Computed values

When V3S4 (C2/m) is calculated with r²SCAN, the net magnetic moment is 0.29 μB/atom. We ran PBE on fct FePt and found that its net magnetic moment is 1.65 μB/atom. When it is measured, the net moment is 1.7 μB/atom. When MnGeO3 (R3c) (-1.2% biaxial strain in the (0001) plane) is calculated with RPBE, the net magnetic moment is 0.00 μB/atom. When NdAlGe (I41md) (+2.4% biaxial strain in the (001) plane, other dimensions held) is calculated with LDA, the net magnetic moment is 1.17 μB/atom. As measured, unstrained NdAlGe (tetragonal LaPtSi type, I41md) has a saturation moment per atom of 0.9367 μB (1.8 K, high-field magnetisation). When RuFe2Pd (P4/mmm) (-2.4% biaxial strain in the (001) plane) is calculated with PBEsol (remark: doubtful), the net magnetic moment is 0.00 μB/atom. When SrFeCO2 (P4/mmm) (-0.75% uniaxial strain along [001]) is calculated with RPBE, the net magnetic moment is 0.35 μB/atom. We ran PBEsol on HfTiV2O8 (Pm) (-3% biaxial strain in the (001) plane, other dimensions held) and found that its net magnetic moment is 0.17 μB/atom. We ran r²SCAN on FeMn (Pm-3m) and found that its net magnetic moment is 1.51 μB/atom.